Within AM05, Bi₂SrO₆ [P-31m] is found to have a volume of 16.2 Å³/atom. Experiment gives Bi2SrO6 (P-31m) a volume of 15.77 Å³/atom (diffraction).
CsYHgSe3 [Cmcm] was studied in vdW-DF-cx, where its volume equals 30.4 Å³/atom. In experiments on CsYHgSe3 (Cmcm), the volume is 30.65 Å³/atom (153 K, diffraction).
Within PBE+D3, BaCu2GeS4 [P3121] is found to have an E_f of -0.85 eV atom⁻¹.
Tl3AsSe3 [R3m] was studied in r2SCAN+rVV10, where its elastic stiffness constant C33 equals 35.1 GPa, its elastic stiffness constant C44 equals 8.4 GPa and its elastic stiffness constant C66 equals 7.9 GPa. Measurements on it find a C33 of 37.2 GPa (acoustic velocity) and a C44 of 8.15 GPa (acoustic velocity).
zinc blende CdS was studied in revPBE, where its shear modulus of a randomly oriented polycrystal equals 17.5 GPa, its E (polycrystalline average) equals 46.9 GPa, its ν (polycrystalline) equals 0.339, its elastic stiffness constant C11 equals 62.0 GPa, its elastic stiffness constant C12 equals 42.0 GPa and its elastic stiffness constant C13 equals 42.0 GPa. Measurements on CdS (P63mc) find a Young's modulus of 45 GPa. Measurements on CdS (hexagonal, P63mc) find a shear modulus of 15 GPa (293 K, polycrystal average from single-crystal data) and a Poisson's ratio of 0.38 (polycrystal, 293 K).
filled skutterudite Os₄EuSb₁₂ was studied in LDA, where its E_f equals -0.17 eV atom⁻¹.
Within BLYP, corundum-type V₂O₃ is found to have a spin moment at the V site of 1.22 Bohr magnetons. Experiment gives it an ordered moment of 1.2 μB (for V).
EuMnO3 [Pnma] was studied in PBE+D3, where its spin moment at the Eu site equals 6.26 Bohr magnetons and its spin moment at the Mn site equals 2.72 Bohr magnetons.
NbCuCs₂Se₄ [Fddd] was studied in revPBE+D3, where its E_f equals -0.85 eV atom⁻¹.
spinel Ni₃S₄ was studied in r2SCAN+rVV10, where its spin moment at the Ni site equals 0.37 Bohr magnetons.
Bi2ZnB2O7 [Pba2] was studied in r2SCAN0, where its bulk modulus B_0 equals 106 GPa.
Within r2SCAN+rVV10, HfCs₂F₆ [P-3m1] is found to have a unit cell dimension a of 6.320 Å and a c-axis lattice parameter of 4.887 Å. When HfCs2F6 (P-3m1) is measured, a = 6.39, c = 5 Å (hexagonal, powder, X-ray diffraction card).
triclinic TlSbS₂ was studied in r2SCAN-L, where its volume equals 28.3 Å³/atom. In the lab, it shows a volume of 26.66 Å³/atom (diffraction).
Within r2SCAN0, ferroelectric LiNbO3 [R3c] is found to have an optical dielectric constant of 4.31. Measurements on it find an electronic permittivity of 4.5 (single crystal, at 1060 nm, square of refractive index at 1.06 um).
Cs2Hg6S7 [P42nm] was studied in PBE0, where its calculated band gap equals 2.05 eV. As measured, Cs2Hg6S7 (P42nm) has a band gap of 1.63 eV (single crystal, direct, undoped).
Within B3LYP, Li2CdGeS4 [Pmn21] is found to have a volume of 22.2 Å³/atom. Experimentally, it has a volume of 21.10 Å³/atom (296 K, diffraction).